1. TiSiO4 (R-3m): MACE-MPA-0 (machine-learned potential) shear modulus (Hill average) 27.21 GPa, Young's modulus (Hill average) 75.44 GPa, elastic constant C11 144.1 GPa, elastic constant C12 81.46 GPa, elastic constant C13 86.76 GPa, elastic constant C33 214.2 GPa
2. Pt₃PdTi₄Si₄ (#215): PBEsol shear modulus (Hill average) 71.21 GPa, Young's modulus (Hill average) 188.1 GPa, elastic constant C11 237.8 GPa, elastic constant C12 143.4 GPa, elastic constant C44 93.81 GPa
3. ordered Sn₀.₅Ge₀.₅ (#186): PBEsol shear modulus (Hill average) 31.37 GPa, Young's modulus (Hill average) 78.61 GPa, elastic constant C11 98.60 GPa, elastic constant C12 35.63 GPa, elastic constant C13 22.78 GPa, elastic constant C33 117.9 GPa
4. Cd3MgZnSeTe4 (C222): PET-OMat-S (machine-learned potential) shear modulus (Hill average) 14.79 GPa, Young's modulus (Hill average) 39.22 GPa, Poisson's ratio (Hill average) 0.326, longitudinal speed of sound in a polycrystal 3.359 km/s, transverse speed of sound in a polycrystal 1.707 km/s, elastic Debye temperature 177.1 K
5. Ga2AlSb3 (P3m1): r2SCAN shear modulus (Hill average) 33.42 GPa, Young's modulus (Hill average) 82.90 GPa, elastic constant C11 102.5 GPa, elastic constant C12 29.94 GPa, elastic constant C13 25.87 GPa
6. Bi₄AsO₄I (#12): PBEsol shear modulus (Hill average) 37.43 GPa, Young's modulus (Hill average) 93.74 GPa, Poisson's ratio (Hill average) 0.252, longitudinal speed of sound in a polycrystal 3.473 km/s, transverse speed of sound in a polycrystal 1.999 km/s, elastic Debye temperature 245.4 K
7. B2 CoFe (#221): MACE-MPA-0 (machine-learned potential) shear modulus (Hill average) 111.7 GPa, Young's modulus (Hill average) 285.1 GPa, elastic constant C11 311.9 GPa, elastic constant C12 162.4 GPa, elastic constant C44 146.2 GPa, Poisson's ratio (Hill average) 0.276
8. PtAgCu2 (Pmm2): EAM (force field) shear modulus (Hill average) 34.24 GPa, Young's modulus (Hill average) 93.87 GPa, Poisson's ratio (Hill average) 0.371, longitudinal speed of sound in a polycrystal 3.562 km/s, transverse speed of sound in a polycrystal 1.615 km/s, elastic Debye temperature 227.1 K
9. W3MoC4 (Imm2): MACE-MPA-0 (machine-learned potential) shear modulus (Hill average) 227.7 GPa, Young's modulus (Hill average) 586.1 GPa, Poisson's ratio (Hill average) 0.287, longitudinal speed of sound in a polycrystal 7.359 km/s, transverse speed of sound in a polycrystal 4.021 km/s, elastic Debye temperature 614.5 K
10. monoclinic HfO2 (P21/c): PET-OMat-S (machine-learned potential) shear modulus (Hill average) 98.29 GPa, Young's modulus (Hill average) 254.8 GPa, Poisson's ratio (Hill average) 0.296, longitudinal speed of sound in a polycrystal 5.833 km/s, transverse speed of sound in a polycrystal 3.138 km/s, elastic Debye temperature 459.8 K [measured: shear modulus 109.2 GPa (powder, sonic resonance at room temperature), Young's modulus 240 GPa (monoclinic, 298 K), Debye temperature 484 K (polycrystal, from elastic constants, from sonic-resonance elastic moduli); HfO2 (phase not stated): Poisson's ratio 0.25 (bulk value)]
11. Ni₈CoMn₃ (#123): SevenNet-l3i5 (machine-learned potential) shear modulus (Hill average) 73.87 GPa, Young's modulus (Hill average) 194.5 GPa, elastic constant C11 227.8 GPa, elastic constant C12 140.7 GPa, elastic constant C13 153.5 GPa, elastic constant C33 241.0 GPa
12. AlIn₂N₃ (#71): PET-MAD-S 1.6 (machine-learned potential) shear modulus (Hill average) 122.5 GPa, Young's modulus (Hill average) 307.1 GPa, Poisson's ratio (Hill average) 0.254, longitudinal speed of sound in a polycrystal 7.090 km/s, transverse speed of sound in a polycrystal 4.073 km/s, elastic Debye temperature 602.1 K
13. CoMg5O6 (P3m1): CHGNet 0.3.0 (machine-learned potential) shear modulus (Hill average) 31.86 GPa, Young's modulus (Hill average) 86.41 GPa, elastic constant C11 153.7 GPa, elastic constant C12 86.30 GPa, elastic constant C13 81.19 GPa, elastic constant C33 111.5 GPa
14. FeMnPb₂O₆ (#123): PET-OMat-S (machine-learned potential) shear modulus (Hill average) 71.92 GPa, Young's modulus (Hill average) 182.2 GPa, elastic constant C11 207.6 GPa, elastic constant C12 89.90 GPa, elastic constant C13 94.98 GPa, elastic constant C33 196.3 GPa
15. MgB₂F₈ (#164): PBE+D3(BJ) shear modulus (Hill average) 19.39 GPa, Young's modulus (Hill average) 46.45 GPa, elastic constant C11 85.54 GPa, elastic constant C12 25.91 GPa, elastic constant C13 12.93 GPa
16. Pt₂NaS₃ (#166): PET-OMAD-S (machine-learned potential) shear modulus (Hill average) 16.66 GPa, Young's modulus (Hill average) 43.33 GPa, elastic constant C11 92.85 GPa, elastic constant C12 33.35 GPa, elastic constant C13 19.60 GPa, elastic constant C33 36.41 GPa
17. PtIrO₄ (#65): SevenNet-0 (machine-learned potential) shear modulus (Hill average) 50.88 GPa, Young's modulus (Hill average) 142.2 GPa
18. ordered Mg₀.₅Zn₀.₅Te (#156): PBE shear modulus (Hill average) 15.59 GPa, Young's modulus (Hill average) 41.09 GPa, elastic constant C11 59.76 GPa, elastic constant C12 27.89 GPa, elastic constant C13 22.90 GPa
19. Au3In2Sb (C2/m): PET-OMAD-S (machine-learned potential) shear modulus (Hill average) 12.36 GPa, Young's modulus (Hill average) 35.28 GPa, Poisson's ratio (Hill average) 0.427, longitudinal speed of sound in a polycrystal 2.801 km/s, transverse speed of sound in a polycrystal 1.002 km/s, elastic Debye temperature 122.5 K
20. wurtzite InP (P63mc): PBEsol shear modulus (Hill average) 31.96 GPa, Young's modulus (Hill average) 82.66 GPa, elastic constant C11 113.0 GPa, elastic constant C12 49.00 GPa, elastic constant C13 36.43 GPa [measured: InP (F-43m): Young's modulus 89 GPa; InP (zincblende, F-43m): shear modulus 36.5 GPa (isotropic polycrystal average)]
21. Mo₂NbZrN₄ (#10): PET-OMat-S (machine-learned potential) shear modulus (Hill average) 175.1 GPa, Young's modulus (Hill average) 437.4 GPa
22. wurtzite CdTe: PET-OMAD-S+D3(BJ) (machine-learned potential) shear modulus (Hill average) 12.44 GPa, Young's modulus (Hill average) 34.15 GPa, elastic constant C11 61.52 GPa, elastic constant C12 39.24 GPa, elastic constant C13 32.05 GPa, elastic constant C33 72.17 GPa [measured: CdTe (F-43m): shear modulus 14.2 GPa, Young's modulus 36.5 GPa]
23. AlLu₂ScO₆ (#146): SevenNet-0 (machine-learned potential) shear modulus (Hill average) 78.00 GPa, Young's modulus (Hill average) 201.2 GPa, elastic constant C11 306.4 GPa, elastic constant C12 147.6 GPa, elastic constant C13 97.54 GPa, elastic constant C33 195.5 GPa
24. cubic PbHfO3 (Pm-3m): PET-OMat-S (machine-learned potential) shear modulus (Hill average) 87.43 GPa, Young's modulus (Hill average) 223.1 GPa, elastic constant C11 321.0 GPa, elastic constant C12 88.57 GPa, elastic constant C44 72.16 GPa, Poisson's ratio (Hill average) 0.276